When Cl6InNa2Sc [R3, No. 146] (R3 configuration, 50% heteroatomic pairs) is calculated with PBEsol, the volume per atom is 25.5 A^3/atom.
We ran PBEsol on Al3Co2Fe [I4/mmm, No. 139] and found that its volume per atom is 11.3 A^3/atom.
We ran HSE06 on MnNiRhTa [I-4m2, No. 119] ([001] axis strained uniaxially by +0.75%) (remark: doubtful: it relaxed to a cell whose proportions differ from the given one's by over 8%) and found that its volume per atom is 14.2 A^3/atom.
When Br6Cu2Te [R-3, No. 148] is calculated with HSE06+D3(BJ), the volume per atom is 26.9 A^3/atom.
We ran BEEF-vdW on MoPt2-type Pt2V and found that its volume per atom is 14.9 A^3/atom. When it is measured, the volume is 14.39 Å³/atom (diffraction).
We ran r2SCAN on ordered Hf0.5Ti0.5Si0.5Ge0.5 [P21/m, No. 11] and found that its volume per atom is 16.4 A^3/atom.
We ran WC on BiCuIn2 [R3m, No. 160] (at 3 GPa) and found that its volume per atom is 23.3 A^3/atom.
We ran rVV10 on C5H5NTe3 [P-1] (at 3 GPa) and found that its volume per atom is 13.1 A^3/atom.
We ran SevenNet-l3i5 (machine-learned potential) on MnPd6Ti [P4/mmm, No. 123] (at 10 GPa) and found that its volume per atom is 14.5 A^3/atom.
We ran PBEsol on CoNiZr2 [Amm2, No. 38] ([001] axis strained uniaxially by -2%) and found that its volume per atom is 15.9 A^3/atom.
We ran MACE-MPA-0 (machine-learned potential) on Au4Ba2GaGe3 [P-4m2, No. 115] and found that its volume per atom is 23.5 A^3/atom.
We ran rev-vdW-DF2 on NTe [P-6m2, No. 187] and found that its volume per atom is 15.2 A^3/atom.
We ran r²SCAN+D3(BJ) on C6H18N8O6Se2 [P-1, No. 2] and found that its volume per atom is 9.1 A^3/atom.
When Co3FePd [P-1, No. 2] is calculated with EAM (force field), the volume per atom is 12.1 A^3/atom.
When Cd5O12V4 [C2/c, No. 15] is calculated with MACE-MPA-0 (machine-learned potential), the volume per atom is 13.1 A^3/atom.
We ran vdW-DF3-opt2 on CdPbSe2 [Pmmn, No. 59] and found that its volume per atom is 29.2 A^3/atom.